Calculated properties

Q: What does r2SCAN give for the (010) surface of Ti2ON2 (Iba2)?
A: The surface energy σ is 1.74 J/m2.

Task: estimate the r2SCAN result for Sc7N (R-3m) (remark: the magnetic order is undecided).
Answer: maximum local magnetic moment 0.47 μ_B, saturation magnetization 0.00 T, abs((N_↑ − N_↓)/(N_↑ + N_↓)) at E_F 0.00 % and energy advantage of parallel spin alignment over the best alternative arrangement -1 meV per magnetic atom

Q: What does r2SCAN give for ScInN (P3m1)?
A: The volume per atom is 15.6 Å3/atom.

Q: What does r2SCAN give for rhombohedral Be3 Zr1 (R-3m, No. 166)?
A: The net magnetic moment μ is 0.20 Bohr magnetons per atom.

Q: What does r2SCAN give for La2Zr2O7 pyrochlore?
A: The volume per atom is 14.4 Å3/atom.
In the lab, it shows a volume of 14.35 Å³/atom (diffraction).

Task: estimate the r2SCAN result for monoclinic H6 Ni1 V2 (P2_1/m, No. 11).
Answer: maximum local magnetic moment 1.38 μ_B, saturation magnetization 0.00 T and abs((N_↑ − N_↓)/(N_↑ + N_↓)) at E_F 0.00 %

Task: estimate the r2SCAN result for tetragonal Bi2 Cd1 Mg2 (P-4m2, No. 115).
Answer: computed band gap 0.00 eV

Q: What does r2SCAN give for orthorhombic B1 Ir5 Rh1 Sc1 Sn1 (Imm2, No. 44)?
A: The net magnetic moment μ is 0.00 Bohr magnetons per atom.

Task: estimate the r2SCAN result for monoclinic Al3 Co1 Fe1 (C2/m, No. 12).
Answer: volume per atom 12.1 Å3/atom

Q: What does PBEsol give for a (112)-oriented surface of tetragonal Ca2 Co1 N2 Ni1 (P4_2/mnm, No. 136)?
A: The workfunction is 3.35 eV.

Q: What does r²SCAN+rVV10 give for Tm5OsTe4 (I4/mmm)?
A: The volume per atom is 26.9 Å3/atom.

Q: What does r2SCAN give for triclinic Ba3 N4 Sn3 (P1, No. 1)?
A: The volumetric mass density is 5.37 g/cm3, the energy relative to competing phases is 40 meV atom⁻¹, the energy of cohesion is 4.09 eV/atom and the DOS(E_F) is 0.21 per eV per atom.

Q: What does r2SCAN give for monoclinic Mg3 N4 Ta2 (P2_1/m, No. 11)?
A: The formation energy is -1.16 eV/atom.

Q: What does r2SCAN give for trigonal Sn1 Sr1 Te2 Y2 (P-3m1, No. 164)?
A: The net magnetic moment μ is 0.00 Bohr magnetons per atom.

Q: What does r²SCAN+U give for monoclinic Fe1 O3 (C2/m, No. 12)?
A: The weak magnetisation μ0M is 30.8 mT.

Task: estimate the r2SCAN result for trigonal Au1 Ge1 Nb1 O5 (P3, No. 143).
Answer: volume per atom 11.9 Å3/atom